Simulation summary

At the r2SCAN, at 300 K with vibrations level, calcite-type AlBO3 [R-3c] shows a volume at 300 K with vibrations by r2SCAN of 8.01 Å³ per atom. Experiment gives it a volume of 7.91 Å³/atom (diffraction).

At the Meep, on r2SCAN+rVV10 with the gap of HSE06 level, V3SbO10 [P1] (gap: HSE06, wavelength: 248, period: 100, width: 27, height: 150) shows a wire-grid extinction ratio at 248 nm of 43.3 dB and a wire-grid transmittance at 248 nm of 49 %.

At the r2SCAN+U level, nickel palladium oxide (NiPd4O5) [Ama2, #40] shows a bulk modulus of 174 GPa.

According to r2SCAN+rVV10, Sb3AsO6 [P-1] has a bulk modulus of 21 GPa.

At the Eliashberg theory (on r2SCAN's linear response, with PBEsol's spin-orbit correction) level, indium telluride (In4Te5) [P-3m1, #164] (spin-orbit: if heavy) shows a coherence length without defects in r2SCAN, with any correction for spin-orbit coupling of 497 nm and a product of λ and the phonons' mean square energy in r2SCAN, with any correction for spin-orbit coupling of 44 meV².

According to DFT (r2SCAN), iron osmium aluminum silicide (Fe2OsAl2Si3) [P-1, #2] has a bulk modulus of 192 GPa.

At the Ziman's formula (on r2SCAN's electron-phonon coupling, with PBEsol's spin-orbit correction) level, D023 hafnium trialuminide [I4/mmm, #139] shows a rise of the phonon-limited resistivity with temperature at 300 K in r2SCAN, with any correction for spin-orbit coupling of 0.393 % per K.

At the hybrid DFT (HSE06) level, sodium hydride [P63/mmc, #194] shows a computed least direct gap of 5.56 eV.